DFT results

## TiAs (space group P63/mmc), (11-20) surface, 5.4 Å film
r2SCAN meta-GGA results
density of electronic states g(E) within roughly 0.4 eV on either side of the Fermi level: 0.630 states/eV per atom

## half-Heusler MnPtSn (space group F-43m)
DFT (PBE) results
density of electronic states g(E) within roughly 0.4 eV on either side of the Fermi level: 0.559 states/eV per atom
DOS spin polarization near E$_{F}$: -12.39 %
highest spin magnetic moment among all atomic sites: 3.638 μB
measured: ordered moment 3.52 μB (cubic half-Heusler, for Mn, 2 K, powder neutron diffraction)

## HfTiN$_{2}$ (hafnium titanium nitride) (space group P$\bar{3}$m1), C incorporated on the N sublattice, doped with 5.56% carbon
optB88-vdW results
density of electronic states g(E) within roughly 0.4 eV on either side of the Fermi level: 0.381 states/eV per atom

## beta-Nb2N (space group P-31m), B substituting for N (site 2 of 2), 16.7% B
TPSS results
density of electronic states g(E) within roughly 0.4 eV on either side of the Fermi level: 0.394 states/eV per atom

## NbMoSe$_{4}$ (niobium molybdenum selenide) (space group P$\bar{6}$m2), Ta incorporated on the Nb sublattice, 1 in every 4 substituted
rev-vdW-DF2 results
density of electronic states g(E) within roughly 0.4 eV on either side of the Fermi level: 0.390 states/eV per atom

## BaCaSi$_{4}$ (barium calcium silicide) (space group P2/m)
DFT (PBE) results
density of electronic states g(E) within roughly 0.4 eV on either side of the Fermi level: 0.229 states/eV per atom

## Pt$_{5}$S$_{2}$Se$_{8}$ (space group P$\bar{3}$m1)
optB88-vdW results
density of electronic states g(E) within roughly 0.4 eV on either side of the Fermi level: 0.239 states/eV per atom

## CdSn$_{5}$O$_{6}$ (cadmium tin oxide) (space group Pmm2)
rVV10 results
density of electronic states g(E) within roughly 0.4 eV on either side of the Fermi level: 0.123 states/eV per atom

## InGa3N2As2 (space group Amm2), neutral N vacancy (next to 4 Ga), 32-atom cell
DFT (PBE) results
remark: doubtful: the average over energy may be far from the value at the Fermi level itself, and can even change the other way
density of electronic states g(E) within roughly 0.4 eV on either side of the Fermi level: 0.184 states/eV per atom

## cubic Laves phase HfFe$_{2}$, Zr incorporated on the Hf sublattice, doped with 25% zirconium
revPBE results
density of electronic states g(E) within roughly 0.4 eV on either side of the Fermi level: 0.786 states/eV per atom
DOS spin polarization near E$_{F}$: -9.34 %
net spin magnetic moment per cell: 12.74 μB
highest spin magnetic moment among all atomic sites: 1.938 μB

## Sn2SiGe3 (space group P3m1), neutral Ge interstitial, 24-atom cell
rev-vdW-DF2 results
density of electronic states g(E) within roughly 0.4 eV on either side of the Fermi level: 0.174 states/eV per atom

## SiGe$_{7}$ (space group R3)
DFT (PBE) results
density of electronic states g(E) within roughly 0.4 eV on either side of the Fermi level: 0.201 states/eV per atom
ΔE$_{mix}$ vs. Ia$\bar{3}$ Si and Ia$\bar{3}$ Ge: 11.98 meV atom⁻¹

## Zr$_{2}$VN$_{3}$ (zirconium vanadium nitride) (space group P$\bar{3}$m1)
WC results
density of electronic states g(E) within roughly 0.4 eV on either side of the Fermi level: 0.534 states/eV per atom
DOS spin polarization near E$_{F}$: 12.08 %
highest spin magnetic moment among all atomic sites: 0.399 μB

## HfTaS3Se (space group P3m1), point defect Y_Hf, 1/4 substitution
PBE+D3(BJ) results
density of electronic states g(E) within roughly 0.4 eV on either side of the Fermi level: 0.331 states/eV per atom

## NbSn$_{2}$S$_{6}$ (niobium tin sulfide) (space group P$\bar{3}$m1), P incorporated on the S sublattice (site 3 of 3), 1 in every 24 substituted
DFT-LDA results
density of electronic states g(E) within roughly 0.4 eV on either side of the Fermi level: 0.225 states/eV per atom

## TaWN$_{2}$ (tantalum tungsten nitride) (space group Imm2)
DFT-LDA results
density of electronic states g(E) within roughly 0.4 eV on either side of the Fermi level: 0.351 states/eV per atom